Calculated properties

## Ba<sub>2</sub>PbMnO<sub>6</sub> (P-3m1), ↑↑↓ spin order
hybrid DFT (HSE06) results
net magnetic moment μ: 0.10 μB/atom

## BaYPdNiO<sub>5</sub> (P4mm), lattice parameters set to BaYCuNiO<sub>5</sub> values
DFT (r2SCAN) results
average nearest-neighbour interatomic distance: 2.064 Å
mean distance d<sub>avg</sub> of the 5 nearest atoms from the Pd site: 2.002 Å

## SnTi2Te3Se3 (P3m1), on the lattice of SnPd2Te3Se3
rev-vdW-DF2 results
calculated band-gap energy: 0.00 eV

## Ag<sub>3</sub>LaGa<sub>2</sub>O<sub>6</sub> (C2/m), under uniaxial strain of -2% in the [100] direction
DFT (r2SCAN) results
calculated band-gap energy: 1.41 eV

## NiCu<sub>4</sub>Al<sub>2</sub> (R-3m)
EAM (force field) results
remark: doubtful: it relaxed to a cell whose proportions differ from the given one's by over 8%
C<sub>44</sub>: 22.32 GPa
Poisson's ratio (Voigt–Reuss–Hill average): 0.366
isotropic aggregate V<sub>P</sub>: 4.095 km s⁻¹
aggregate shear-wave velocity V<sub>S</sub>: 1.882 km s⁻¹
Debye temperature from elastic constants: 267.8 K

## MnFe<sub>2</sub>Co<sub>4</sub>Pt<sub>2</sub> (P3m1), biaxial ε<sub>∥</sub> = -2%, (0001) plane
DFT-PBEsol results
net magnetic moment μ: 1.30 μB/atom

## SrSb4O6Br2 (I4/mmm)
r2SCAN+D3(BJ) results
calculated lowest direct bandgap: 0.950 eV

## Cr<sub>2</sub>Ru<sub>3</sub>Rh<sub>3</sub>Hg<sub>4</sub> (Pmmm), lattice parameters set to Cr<sub>2</sub>Ru<sub>3</sub>Rh<sub>3</sub>Zn<sub>4</sub> values
DFT-PBEsol results
calculated band-gap energy: 0.00 eV

## layered perovskite strontium pyroniobate (Cmc2<sub>1</sub>), under uniaxial strain of -3% in the [100] direction
DFT (r2SCAN) results
cell volume per atom: 13.8 A^3/atom
experiment: unstrained Sr2Nb2O7 (Cmc21): volume 13.58 Å³/atom (diffraction)

## CoAg (P2<sub>1</sub>/m)
MACE-MPA-0 (machine-learned potential) results
remark: doubtful
shear modulus (VRH average): 45.02 GPa
Young's modulus (Voigt–Reuss–Hill average): 119.8 GPa
Poisson's ratio (Voigt–Reuss–Hill average): 0.330
isotropic aggregate V<sub>P</sub>: 4.325 km s⁻¹
aggregate shear-wave velocity V<sub>S</sub>: 2.179 km s⁻¹
Debye temperature from elastic constants: 297.6 K

## Sn<sub>2</sub>GeS<sub>3</sub> (C2/c), lattice parameters set to Sn<sub>2</sub>GeSe<sub>3</sub> values
hybrid DFT (HSE06) results
calculated lowest direct bandgap: 0.470 eV

## LaNaSeSO<sub>8</sub> (P3m1), lattice parameters set to LaAgSeSO<sub>8</sub> values
DFT-PBEsol results
calculated band-gap energy: 3.73 eV

## D019 WCo<sub>3</sub>
DFT (r2SCAN) results
formation energy per atom: 0.08 eV atom⁻¹

## rutile NiF2 (P42/mnm)
PBEsol+U results
remark: not the ground state
cell volume per atom: 11.2 A^3/atom
experiment: volume 11.11 Å³/atom (diffraction)

## LiAg2PCl6 (R3)
TM results
remark: doubtful: it includes the strain energy of another functional's geometry
formation energy per atom: -0.78 eV atom⁻¹

## LaPbBi<sub>2</sub> (P4/mmm)
PET-OMat-S (machine-learned potential) results
bulk modulus K: 50 GPa

## Zr<sub>3</sub>Fe<sub>2</sub>Ni (I4/mmm)
DFT (r2SCAN) results
remark: doubtful
cell volume per atom: 16.4 A^3/atom

## SrIn2O4 (Ama2)
DFT-PBEsol results
formation energy per atom: -1.83 eV atom⁻¹

## CSe2 (P42/mnm), started as P42/mnm
rVV10 results
formation energy per atom: 0.69 eV atom⁻¹

## HgZn<sub>2</sub>Cd<sub>2</sub>STe<sub>4</sub> (P1), P1 ordered phase, 67% dissimilar pairs
Stillinger-Weber (force field) results
energy difference ΔE with respect to the C2 ordered configuration: -0.004 meV atom⁻¹

## CoNiZnO<sub>4</sub> (Imma)
DFT (r2SCAN) results
net magnetic moment μ: 0.14 μB/atom

## LaAu<sub>4</sub>Ag (F-43m)
SCAN results
remark: doubtful: it includes the strain energy of another functional's geometry
formation energy per atom: -0.56 eV atom⁻¹

## CsAgPtF6 (P312), on the lattice of RbAgPtF6
DD-r2SCANH results
calculated lowest direct bandgap: 6.376 eV

## TaPtS<sub>4</sub> (P2/m), lattice parameters set to VPtS<sub>4</sub> values
r2SCAN+rVV10 results
calculated band-gap energy: 0.00 eV